Simulation summary

Zn2N in Pnnm | HSEsol | mean atomic volume 12.0 Å3/atom
AgHg₂InSe₄ in I4̄2m, tetragonal, -3% (001) biaxial strain | LDA | mean atomic volume 26.7 Å3/atom
BaAgO₂ in P4/mmm, tetragonal | r2SCAN | mean atomic volume 16.7 Å3/atom
KLiCdTe₂ in I4̄m2, tetragonal | PBEsol | mean atomic volume 30.2 Å3/atom
FrRbK2OCl2 in I4mm | PET-MAD-S 1.6 (machine-learned potential) | mean atomic volume 33.4 Å3/atom
Pb₂TiNbO₆ in P4/mmm, tetragonal, -1% (001) biaxial strain | r²SCAN+rVV10+SOC | mean atomic volume 12.5 Å3/atom
ordered CdS₀.₂₅Te₀.₇₅ in Pmn2₁, orthorhombic | HSE06 | mean atomic volume 32.6 Å3/atom
wurtzite cadmium sulfide, -2% [0001] uniaxial strain | SCAN | mean atomic volume 24.9 Å3/atom; vs lab value: unstrained CdS (P63mc): volume = 25.12 Å³/atom (diffraction)
LaScPt₂Zn in I4̄m2, tetragonal, -3% (001) biaxial strain | HSE06 | mean atomic volume 20.3 Å3/atom
cubic dititanium carbide | rMS-RPBEl | mean atomic volume 13.4 Å3/atom
ScAl₂N₃ in I4̄m2, tetragonal, -1% [001] uniaxial strain | SevenNet-0 (machine-learned potential) | mean atomic volume 11.9 Å3/atom
ordered BaZnGe₀.₅Sn₀.₅ in P6̄m2, hexagonal | PBEsol | mean atomic volume 28.6 Å3/atom
Cs₂MgPbSe₂S₂ in C2, monoclinic | optB86b-vdW | mean atomic volume 31.5 Å3/atom
ZrTaNb in I4mm, tetragonal | PBEsol | mean atomic volume 19.1 Å3/atom
Au₃SeF₂ in Immm, orthorhombic | r²SCAN+SOC | mean atomic volume 18.2 Å3/atom
AgGaSe₂O₈ in C2/m, monoclinic | r²SCAN+D3(BJ)-ATM | mean atomic volume 13.0 Å3/atom
RbNa₂TaSe₄ in I4̄2m, tetragonal, external pressure of 4 GPa | SCAN+rVV10 | mean atomic volume 26.8 Å3/atom
CrAu₅ in Cmmm, orthorhombic, -0.75% (001) biaxial strain | r2SCAN | mean atomic volume 17.1 Å3/atom
titanium monotelluride (TiTe) in P6̄m2, hexagonal | PBEsol | mean atomic volume 20.4 Å3/atom; vs lab value: TiTe (P63/mmc): volume = 20.34 Å³/atom (diffraction)
Cs₂Rb₂AuBr₃ in Cmmm, orthorhombic | PET-OMat-S (machine-learned potential) | mean atomic volume 47.4 Å3/atom
ordered Sn₀.₁₂₅Si₀.₈₇₅ in Amm2, orthorhombic, +0.75% [001] uniaxial strain | GFN1-xTB (tight binding) | mean atomic volume 23.0 Å3/atom
HfTaN in Cmmm, orthorhombic | r2SCAN | mean atomic volume 14.4 Å3/atom
W₂AlC in P6₃/mmc, hexagonal | r²SCAN+SOC | mean atomic volume 13.1 Å3/atom
MgAg₂SnSe₄ in I4̄2m, tetragonal, -0.5% (100) biaxial strain | SevenNet-l3i5+D3(BJ) (machine-learned potential) | mean atomic volume 27.1 Å3/atom
MoWB in Cmcm | PBEsol | mean atomic volume 12.0 Å3/atom
NaCdSb in P6₃/mmc, hexagonal | rSCAN | mean atomic volume 28.8 Å3/atom
WRuIr₂ in Amm2, orthorhombic | r²SCAN+SOC | mean atomic volume 14.3 Å3/atom
ordered SrHf₀.₅Zr₀.₅O₃ in Cm, monoclinic | SevenNet-0 (machine-learned potential) | mean atomic volume 15.7 Å3/atom
V₃Ta₂NbC₆ in P3̄m1, trigonal | r2SCAN | mean atomic volume 10.1 Å3/atom
B2 NiMn in Pm-3m, +0.8% uniaxial strain along [110] | MEAM (force field) | mean atomic volume 11.6 Å3/atom; vs lab value: unstrained NiMn (Pm-3m): volume = 13.23 Å³/atom (diffraction)
ordered ZrW₀.₅Mo₁.₅N₃ in P312, trigonal | r²SCAN+SOC | mean atomic volume 10.7 Å3/atom
ordered ZnS₀.₅Se₀.₅ in P3m1, trigonal | PET-OMAD-S (machine-learned potential) | mean atomic volume 20.8 Å3/atom